Simulation summary

Compound; Symmetry; Case; Theory; Remark; Result; experimental value
TiO2-II; -; (100) face, thickness t = 4.6 Å; DFT-PBE; -; surface energy 1.0 J/m2; TiO2 (rutile, P42/mnm): mean surface energy 2.2 J/m² (calorimetry)
CdZnO2; R3m; (11-20) surface, 5.1 Å film; DFT-HSE06; -; ionization energy 6.5 eV; -
MgCdS2; P3m1; -; PET-OMat-S (machine-learned potential); -; volume 25 Å³/atom; -
Hg2MgSTe2; Imm2; (100) surface, 4.5 Å film; DFT-PBE; -; computed smallest direct gap 1.114 eV; -
Ga2AsP; Cm; (010) surface, 11.7 Å film; DFT-PBE; doubtful: it includes the strain energy of another functional's geometry; surface energy 0.6 J/m2; -
CoPtNi; P3m1; (11-20) face, thickness t = 6.6 Å; DFT-PBE; -; "mean distance to the nearest neighbour 2.431 Å; distance between the film's outermost nuclei 5.385 Å; shortest distance between two atoms 2.348 Å"; -
alpha-cristobalite SiO2; -; -; PBE0@PBE; -; "computed widest gap near the Fermi level 8.030 eV; computed gap between filled and empty levels 8.030 eV"; SiO2 (quartz, P3121): band gap 9.0 eV (approximate)
Ag; -; (0001)-oriented slab, about 7 Å thick, with indium in place of the outermost silver; PBE+D4; -; work function 3.6 eV; -
CuTe; -; P substituting for Te in a sheet, 6.25% P; DFT (LDA); doubtful; work function 4.6 eV; -
Nb2MoN3; P-6m2; S substituting for N (next to 3 Mo and 3 Nb), 1 in 12; LAK; doubtful: it includes the strain energy of another functional's geometry; substitution energy 2.0 eV; -
Ca2SeTe; R3m; (11-20) surface, 7.1 Å film; DFT-PBEsol; -; surface energy 0.4 J/m2; -
ordered Ta0.5Nb0.5N; Imm2; (100) face, thickness t = 4.4 Å; DFT (LDA); -; density of states within about 0.2 eV of the Fermi level 0.816 states/eV per atom; -
AgCuI2; P3m1; neutral point defect Cu_Ag, 36-atom supercell, referenced to the pure elements; r2SCAN+rVV10; -; defect formation energy 0.2 eV; -
wurtzite BP; P63mc; -; DFT-PBE; -; volume 12 Å³/atom; BP (F-43m): volume 11.68 Å³/atom (diffraction)
Pb2LaNbS5O; Pmm2; -; DFT-PBEsol; -; mean electron mass 0.37 m_e; -
ordered Mg0.25Cd0.5Zn0.25Te; I-4; -; r2SCAN+D3(BJ); -; computed band gap 1.8 eV; -
wurtzite CdTe; P63mc; (10-10) surface, 7.9 Å film; DFT-r2SCAN; -; electron affinity 3.8 eV; CdTe (zinc blende, F-43m): electron affinity 4.28 eV (300 K)
Ru3Pd; Pm-3m; -; PET-OMAD-S (machine-learned potential); -; bulk modulus 290 GPa; -
MgZnO2; Cmmm; (100) surface, 3.9 Å film; DFT-PBE; -; work function 4.8 eV; -
AuSbTe2; R3m; (11-20) face, thickness t = 8.3 Å; SCAN; doubtful: it includes the strain energy of another functional's geometry; surface energy 0.4 J/m2; -
wurtzite AlP; P63mc; (11-20) face, thickness t = 9.7 Å; HSE06@PBE; -; electron affinity 3.7 eV; -
ordered In0.5Al0.5N; Cm; -; DFT-PBE; -; "density 5.375 g/cm³; mean distance to the nearest neighbour 1.969 Å; lattice constant a 12.41 Å; lattice constant b 3.325 Å; lattice constant c 7.885 Å; β of the conventional cell 104.8 °"; -
Cd2MgZnS3Te; Pm; neutral Cd-on-Zn antisite, 32-atom cell, from the pure elements; DFT-PBEsol; -; defect formation energy 0.4 eV; -
Pb2AlGa3O8; P1; -; DFT (LDA); doubtful; mean electron mass 1.09 m_e; -
ordered CdS0.8Te0.2; R3m; (11-20) face, thickness t = 4.2 Å; MACE-MPA-0 (machine-learned potential); -; surface energy 0.2 J/m2; -
ordered PbMo0.5W0.5O4; I-4; -; PET-MAD-S 1.6 (machine-learned potential); -; "shear modulus (Hill average) 23.03 GPa; Young's modulus (Hill average) 62.47 GPa; highest zone-centre vibration of the computed cell 906.3 cm⁻¹; energy of mixing from PbWO4 and PbMoO4 in the I41/a structure 0.298 meV/atom; Poisson's ratio (Hill average) 0.356; longitudinal speed of sound in a polycrystal 3.679 km/s"; -
As2Te3; C2/m; neutral point defect V_Te (site 1 of 3), Te-rich limit, 30-atom supercell; optB88-vdW; doubtful: it includes the strain energy of another functional's geometry; defect formation energy 1.5 eV; -
ordered Na0.75Li0.25I; Pm-3m; -; DFT-r2SCAN; doubtful: the cell and its end members may not have kept one structure; energy of mixing from NaI and LiI in the Fm-3m structure 13.65 meV/atom; -
1T-VTe2; P-3m1; -; vdW-DF-C09; -; net moment 0.4 μB/atom; -
Mg5CdO6; C2/m; neutral point defect V_Mg (site 2 of 3), 24-atom supercell; PBE0; -; "net spin moment of the cell 2 μB; largest spin moment on one atom 0.244 μB"; -
AgCuAl; Imm2; (100) face, thickness t = 6.0 Å; DFT (LDA); -; density of states within about 0.2 eV of the Fermi level 0.306 states/eV per atom; -
SiC; P-6m2; (11-20) face, thickness t = 6.2 Å; HSE03; -; computed smallest direct gap 1.367 eV; bulk SiC (3C, F-43m): smallest direct gap 6.0 eV (298 K)